Simulation summary

Al3UMo4O20 (P-1)
functional: r²SCAN+U
formation energy: -2.38 eV per atom

beta-silver iodide
functional: HSE06
calculated least direct gap: 2.53 eV
calculated band gap with spin-orbit coupling: 2.26 eV
observed: band gap = 2.8 eV, band gap = 2.8 eV (wurtzite, 300 K)

beta-stannous fluoride (P2_12_12_1)
functional: r2SCAN
density: 4.75 g/cm³
energy above competing phases: 8 meV/atom
cohesive energy: 4.07 eV/atom
observed: SnF2 (C2/c): cohesive energy = 3.81 eV per atom (heats of formation); SnF2 (monoclinic, C2/c): density = 4.87 g/cm³ (293 K)

Mg8AlSi7As16(112) surface (P-4)
functional: r2SCAN
surface energy: 0.72 J/m²

Th5Pd2Au (I4/mcm)
functional: r2SCAN
formation energy: -0.50 eV per atom

Mg3ZnO4 (I4/mmm), F interstitial defect (F_i)
functional: the study of a defect (r²SCAN, against HSE06's band edges, with one trapped carrier's self-interaction removed)
defect's formation energy in mid-gap, under the growth that favours it: 4.62 eV
mid-gap cost of interstitial F from its element: 1.29 eV

CsTiTaW7Si18N36 (P-6m2)
functional: r2SCAN
calculated band gap: 0.00 eV

SrRuSn2 (Cmcm)
functional: r2SCAN
shear modulus: 33 GPa
Young's modulus: 85 GPa